Computed values

[rev-vdW-DF2] In8S3Se3Te2 in Cm (remark: doubtful: the gap is so narrow that the bands may be inverted): electron band mass = 0.06 m_e
[GGA-PBE] Al3AsP2 in Cm (remark: doubtful): electron band mass = 0.32 m_e
[DFT-LDA] Na3LiS4 in P-3m1, -1.2% biaxial strain in the (0001) plane: electron band mass = 0.53 m_e
[PBE+D3] 8H-silicon carbide, (0001) biaxial strain, ε = -0.8%: electron band mass = 0.38 m_e [experiment: unstrained SiC (6H, P63mc): electron mass = 0.69 m_e]
[r²SCAN] PbCd5S2Se4 in Cm, +1.5% uniaxial strain along [010]: electron band mass = 0.22 m_e
[AM05] AgCs2S4Ta in Fddd, -1.5% axial strain in the [100] direction (remark: doubtful): electron band mass = 2.82 m_e
[GGA-PBE] Bi2STe2, 2D slab, uniaxial ε = +3.6% along the shortest lattice translation: electron band mass = 0.09 m_e
[DFT-LDA] titanium dioxide-II in Pbcn, +0.5% axial strain in the [001] direction (remark: doubtful): electron band mass = 1.85 m_e [experiment: unstrained TiO2 (anatase, I41/amd): electron mass = 1 m_e (smallest effective mass, slightly oxygen-deficient)]
[GGA-PBE] InGaAl2O6 in R3, -0.5% biaxial strain in the (0001) plane: electron band mass = 0.30 m_e
[PBE+D3] InGa7Se4S4 in Cm: electron band mass = 0.14 m_e
[GGA-PBEsol] Zn2HfSnO6 in R3, +1.6% biaxial strain in the (11-20) plane: electron band mass = 0.28 m_e
[DFT-LDA] TaNbO5 in Pmn21, -1.5% biaxial strain in the (001) plane: electron band mass = 0.46 m_e
[GGA-PBE] KBBF (BBe2F2KO3), (0001) biaxial strain, ε = -2.25%: electron band mass = 0.59 m_e
[GGA-PBE] cubic strontium titanate: electron band mass = 0.58 m_e [experiment: electron mass = 1.5 mₑ (a cyclotron mass, at a low temperature, by quantum oscillations, on electron-doped single crystals)]
[optB88-vdW] AsF8Ta in Cmmm, at 0.5 GPa (remark: doubtful: the result may have an error that comes from the set-up or the analysis): electron band mass = 2.86 m_e
[LAK] AsLiN4NaP in I-4: electron band mass = 0.54 m_e
[GGA-PBEsol] GaN3Sc2 in P3m1: electron band mass = 0.31 m_e
[GGA-PBE] AuO6ScSn2 in Pmm2, at 2.5 GPa: electron band mass = 0.27 m_e
[GGA-PBEsol] perovskite NO2SrTa, (100) biaxial strain, ε = +4.5%: electron band mass = 0.45 m_e
[PBE+D3(BJ)] Cl2NaO8Rb in R3m: electron band mass = 0.64 m_e
[GGA-PBE] Br6Cs5Rb in P2/m, uniaxially strained by -2.4% along [100], zero transverse strain: electron band mass = 0.32 m_e
[r2SCAN+D3(BJ)] O6Sn5Zn in Pmm2, +2% axial strain in the [010] direction: electron band mass = 0.41 m_e
[DFT-LDA] MoSSe in P-6m2, (0001) biaxial strain, ε = +1.2%: electron band mass = 0.60 m_e
[DFT-LDA] Ge4SSnTe4 in R3m: electron band mass = 0.26 m_e